Calculations on orthorhombic Cu2MgO3 [Pmmn] (-1% strain applied along the [100] axis) with r²SCAN yield a V/N of 9.9 Å^3/atom. In the lab, unstrained Cu2MgO3 (Pmmn) shows a volume of 9.94 Å³/atom (diffraction). With PET-OMat-S (machine-learned potential), we obtain for monoclinic Zn2Pd4Sc3 [C2/m] a lowest Γ-point phonon frequency excluding acoustic modes (imaginary reported as negative) of 44.24 cm^-1. Calculations on trigonal Pb2Mg2SSe3 [P3m1] with M05-2X yield a calculated band gap of 4.00 eV. With rVV10, we obtain for hexagonal GeHF3 [P63] (at 8 GPa) a V/N of 10.4 Å^3/atom. With PBEsol, we obtain for tetragonal Ti2ZrHfAs2 [I4mm] a N(E) within ~0.4 eV of EF of 0.581 states/eV per atom. Calculations on orthorhombic TiNAt [Pmmn] with vdW-DF2 yield a polycrystalline shear modulus in the Voigt-Reuss-Hill approximation of 20.76 GPa, a Young's modulus (Voigt–Reuss–Hill average) of 52.41 GPa and a Hill-averaged Poisson ratio of 0.262. With SevenNet-0 (machine-learned potential), we obtain for orthorhombic B6AlPSb6 [Imm2] a polycrystalline shear modulus in the Voigt-Reuss-Hill approximation of 35.82 GPa, a Young's modulus (Voigt–Reuss–Hill average) of 96.63 GPa, a Hill-averaged Poisson ratio of 0.349, a HV (empirical estimate) of 5.410 GPa, an aggregate compressional wave velocity VP of 5.322 km s⁻¹ and a polycrystalline transverse sound velocity of 2.565 km s⁻¹. Calculations on MoPd3Si5 [P3m1] with LDA yield a N(E) within ~0.2 eV of EF of 0.486 states/eV per atom. Calculations on triclinic SnCu2SiF12 [P-1] with r²SCAN yield a largest local spin magnetic moment μ_spin of 0.826 Bohr magnetons. Calculations on orthorhombic W2S2TeSe [Imm2] with r2SCAN-L (remark: doubtful: it includes the strain energy of another functional's geometry) yield a heat of formation of -0.51 eV atom⁻¹. Calculations on monoclinic B4SbAsP2 [Pm] (applied [010]–[001] shear of +1.5%) with PBEsol (remark: doubtful: the gap is so narrow that the bands may be inverted) yield a CBM effective mass of 0.31 m_0. Calculations on monoclinic Pt3CrTe8 [C2/m] with rev-vdW-DF2 yield a V/N of 25.4 Å^3/atom. Calculations on rhombohedral IrFe6Si [R-3m] with PET-OMat-S (machine-learned potential) (remark: without LO-TO splitting) yield a highest phonon wavenumber at q = 0 (without LO–TO splitting) of 312 cm^-1. Calculations on Ta7Co [Im-3m] with optB86b-vdW yield a N(E) within ~0.2 eV of EF of 1.096 states/eV per atom. Calculations on triclinic C2H8ClN5O [P-1] (ε = -4.5% along [001], all other strain components zero) with r2SCAN+D4 yield a hole effective mass mh* harmonically averaged over directions of 3.983 m_0, an elastic strain energy of 3.425 meV/atom and a stress along the uniaxial loading direction (positive for tension) of -2.850 GPa. Calculations on rhombohedral AlBi2TiO6 [R3] with optPBE-vdW yield a N(E) within ~0.2 eV of EF of 0.358 states/eV per atom. Calculations on orthorhombic GaIn4As3P2 [Imm2] with r²SCAN yield a V/N of 21.3 Å^3/atom. Calculations on ZrSiO4 [I41/amd] (-1% biaxial strain in the (110) plane) with HSE06+BSE yield a binding energy E_bind of the lowest momentum-direct exciton of 0.922 eV, an energy of the first bright exciton of 5.880 eV and a BSE refractive index at 589 nm of 2.030. Measurements on unstrained ZrSiO4 (zircon, I41/amd) find a refractive index of 1.92 (at 589 nm, 293 K). With PBEsol, we obtain for monoclinic MnCa2SbO6 [C2/m] (remark: not the ground state) a lowest Γ-point phonon frequency excluding acoustic modes (imaginary reported as negative) of 77.98 cm^-1. With mBEEF, we obtain for orthorhombic CdPb2S3 [Amm2] (remark: doubtful: it includes the strain energy of another functional's geometry) a heat of formation of -0.47 eV atom⁻¹. With optPBE-vdW, we obtain for orthorhombic BiSnAu2 [Pmmn] (remark: doubtful) a N(E) within ~0.4 eV of EF of 0.386 states/eV per atom. Calculations on orthorhombic NbHf3CN2 [Imm2] with PET-OMAD-S (machine-learned potential) yield a compression modulus of 214 GPa. With MACE-MPA-0 (machine-learned potential), we obtain for tetragonal IrOs3Ta12 [I4/mmm] a lowest Γ-point phonon frequency excluding acoustic modes (imaginary reported as negative) of 72.28 cm^-1. With HSE06, we obtain for rhombohedral Nb5C4N [R-3m] (remark: without LO-TO splitting) a highest phonon wavenumber at q = 0 (without LO–TO splitting) of 666 cm^-1.